Compound; Symmetry; System; Theory; Remark; Result; measured
ZrGeO4; I41/a; (001) surface, 7.9 Å film; r²SCAN; -; "mean distance to the nearest neighbour 1.833 Å; distance between the film's outermost nuclei 7.072 Å; shortest distance between two atoms 1.777 Å"; -
InAl₂PAs₂; #119; -; GGA-PBEsol; -; volume 23.6 Å³ per atom; -
AlN; #216; (110) facet, d_slab = 10.8 Å; HSE06@PBE; -; calculated smallest direct gap 4.067 eV; AlN (F-43m): smallest direct gap 5.93 eV (film, spectroscopic ellipsometry)
In2GaAlN4; Pm; -; GGA-PBE; -; volume 13.6 Å³ per atom; -
TaNbAsP; #44; silicon incorporated on the arsenic sublattice, 1/9 substitution; GGA-PBEsol; -; substitution energy 0.78 eV; -
rock-salt SnSe; Fm-3m; (110) surface, 19.2 Å film; PET-OMat-S (machine-learned potential); -; surface energy 0.27 J/m²; -
ordered Ga₀.₄Al₀.₆; #71; (010) facet, d_slab = 10.3 Å; GGA-PBEsol; -; work function 4.26 eV; -
Ta₃TiC₄; #221; -; BLYP; doubtful; density of states within about 0.4 eV of the Fermi level 0.338 states/eV per atom; -